Computed values

Crystal & Symmetry & System & Method & Remark & Volume [Å³ per atom] & lab value \\
\hline
cubic InAlS3 & Pm-3m, no. 221 & - & SevenNet-0 (machine-learned potential) & - & 20.8 & - \\
orthorhombic AuSi2 & Pbca, no. 61 & - & GGA-PBEsol & - & 17.1 & - \\
tetragonal lithium aluminum selenide & I-42d, no. 122 & - & GGA-PBEsol & - & 22.9 & - \\
monoclinic MgCdZn4Te6 & Cm, no. 8 & - & r²SCAN & - & 30.5 & - \\
orthorhombic In2Te & Fmm2, no. 42 & - & r²SCAN & doubtful & 32.8 & - \\
Sc3Cu2Zn & P4/mmm & - & PET-OMAD-S (machine-learned potential) & - & 17.0 & - \\
tetragonal K2NaHfOF5 & I4mm, no. 107 & - & HSE & - & 16.0 & - \\
orthorhombic MgLu3Rh3Cu2 & Amm2, no. 38 & -1.6% biaxial strain in the (001) plane & r²SCAN & - & 17.6 & - \\
monoclinic W3ReO12 & Cm, no. 8 & - & GGA-PBEsol & - & 13.7 & - \\
tetragonal SrAu2Zn2 & P4/nmm, no. 129 & - & PBEsol+D3(BJ) & - & 20.0 & - \\
orthorhombic Pd4Ag2Au & Immm, no. 71 & - & GGA-PBEsol & - & 15.4 & - \\
IrCuZnGa & I-4m2 & -1.2% biaxial strain in the (001) plane & r²SCAN & - & 13.2 & - \\
monoclinic C10H6Tl2F4N4 & C2/m, no. 12 & at 4 GPa & HSE06+D3(BJ) & - & 10.5 & - \\
orthorhombic Sc5SeS4 & Immm, no. 71 & - & OFR2 & - & 17.8 & - \\
B19 WIr & Pmma & +1.2% uniaxial strain along [001] & PET-OMAD-S (machine-learned potential) & - & 14.8 & unstrained WIr (Pmma): volume 14.78 Å³/atom (diffraction) \\
trigonal Zr2TiS4Se2 & P3m1, no. 156 & +1% uniaxial strain along [11-20] & HSE06+D3 & - & 23.0 & - \\
cubic selenium & Pm-3m, no. 221 & - & WC & - & 21.7 & Se (P21/c): volume 29.81 Å³/atom (299 K, diffraction) \\
hexagonal lithium iodide & P63/mmc, no. 194 & - & vdW-DF-C09 & - & 25.8 & LiI (Fm-3m): volume 27.00 Å³/atom (diffraction) \\
L12 TiPt3 & - & - & PET-OMAD-S (machine-learned potential) & - & 14.8 & volume 14.80 Å³/atom (diffraction) \\
Hg4Zn2S3Te3 & P3m1 & at 4.5 GPa & SOGGA & - & 25.4 & - \\
hexagonal La2Pt8NiPd & P6/mmm, no. 191 & -1% biaxial strain in the (10-10) plane & GGA-PBEsol & - & 17.6 & - \\
TaPd2 & Immm & - & GGA-PBEsol & - & 15.3 & volume 15.36 Å³/atom (diffraction) \\
orthorhombic Lu2S2Te & Immm, no. 71 & - & PET-OMat-S (machine-learned potential) & - & 28.4 & - \\
orthorhombic cadmium orthostannate & Fddd, no. 70 & - & r²SCAN & - & 14.6 & Cd2SnO4 (Pbam): volume 12.51 Å³/atom (diffraction) \\